Calculated properties

Ti₃Ga₄ in I4/mmm, #139 by PBEsol -> density 6.39 g/cm³, states at Fermi level 0.77 per eV per atom
tetragonal LiMnO₂ by r²SCAN+U -> largest atomic moment 3.30 μB, magnetisation 0.00 T, lead of parallel spins over the best other order -57 meV per magnetic atom [experiment: LiMnO2 (Pmmn): ordered moment 3.69 μB (for Mn, at 11 K, by neutron diffraction, on a powder)]
ordered Mg₀.₅Zn₀.₅SiP₂ in C2, #5 by HSE06 -> calculated band gap 2.03 eV
NaYSe₂ in R-3m, #166 by HSE06 -> volume 25.6 Å³ per atom
CoGeO₃ in Fddd, #70 by r²SCAN+U -> net moment 0.00 μB per atom
ordered Cs₀.₅Rb₀.₅Se in P-62m, #189 by r²SCAN+rVV10 -> volume 41.1 Å³ per atom
KIOF4 in Pm by r2SCAN -> energy of formation -1.87 eV per atom
W2Te3Se in R3m by HSE06 -> calculated band gap 1.32 eV
Cs2Pd3ZrF12 in R-3m by r2SCAN -> net moment 0.11 μB per atom
MoS₂ in P6₃/mmc, #194 by HSE06+D3 -> volume 16.6 Å³ per atom [experiment: volume 17.86 Å³/atom (diffraction)]
LaLuAl₂O₆ in Imm2, #44 by r2SCAN -> energy of formation -3.56 eV per atom
Ca₂Ru(CN)₄ in P-1, #2 by r2SCAN -> volume 16.4 Å³ per atom
KOH·5H2O in Cmm2 by r²SCAN+rVV10 -> energy of formation -1.14 eV per atom
Cd₂GeS₄ in Fd-3m, #227 by HSE06 -> calculated least direct gap 0.71 eV
Li₈Al in P-3m1, #164 by PBE -> calculated band gap 0.00 eV
Pd₄Sn₇Bi in C2/c, #15 by r2SCAN -> energy of formation -0.29 eV per atom
BaCeN₂ in P6₃/mmc, #194 by r2SCAN -> energy of formation -1.28 eV per atom
Al3B2P4O16(PO4) in C2 by r2SCAN -> density 2.49 g/cm³, cohesive energy 5.92 eV/atom
Ce2FeAl6 in Fm-3m by r2SCAN -> net moment 0.04 μB per atom
Li2BaEuSb2 in P-3m1 by r2SCAN -> largest atomic moment 6.91 μB, magnetisation 0.47 T, size of the spin polarisation at Fermi level 100 %, lead of parallel spins over the best other order 2 meV per magnetic atom
Li₁₁Si₂B₃ in Cmmm, #65 by PBE -> density 1.18 g/cm³, cohesive energy 2.95 eV/atom, states at Fermi level 0.27 per eV per atom
Rb₂CrO₃ in C2/c, #15 by HSE06 -> volume 17.1 Å³ per atom
BaSrCo₂O₅ in Pmmm, #47 by r²SCANh -> energy of formation -2.10 eV per atom
LiBa₂CuF₆ in Fm-3m, #225 by r2SCAN -> calculated least direct gap 1.67 eV
ReOs6 in Pnma by a learned potential, quasi-harmonic to first order, on a structure that the potential relaxed and DFT didn't -> mean linear thermal expansion at 300 K by a learned potential 4.8 10⁻⁶/K, mean linear thermal expansion from 300 to 1000 K by a learned potential 5.0 10⁻⁶/K, mean Grüneisen parameter at 300 K by a learned potential 2.09, thermal pressure coefficient at 300 K by a learned potential 5.85 MPa/K, thermal expansion along a at 300 K by a learned potential 3.9 10⁻⁶/K, thermal expansion along b at 300 K by a learned potential 6.6 10⁻⁶/K
SrLuCuS₃ in Cmcm, #63 by HSEsol -> calculated least direct gap 2.40 eV, density 5.70 g/cm³, energy above competing phases -49 meV/atom
Ba2CrF6 in I4/mmm by r2SCAN (remark: the magnetic order is undecided) -> net moment 0.44 μB per atom
SrCuAu in P-6m2 by r2SCAN -> volume 23.8 Å³ per atom
Sc₃Ti in P6₃/mmc, #194 by PBE -> calculated band gap 0.00 eV
perovskite-type ScRh₃B by r2SCAN -> volume 13.7 Å³ per atom [experiment: volume 13.56 Å³/atom (diffraction)]
NbTeCl in Pnma, #62 by a learned potential, on a structure that the potential relaxed and DFT didn't -> volume by a learned potential, on a structure that it relaxed and DFT didn't 24.25 Å³ per atom, formation energy by a learned potential, on a structure that it relaxed and DFT didn't -0.997 eV per atom, energy above rivals by a learned potential, on a structure that it relaxed and DFT didn't 30 meV per atom
Li6VCl8 in Fm-3m by r²SCAN+U -> energy of formation -1.97 eV per atom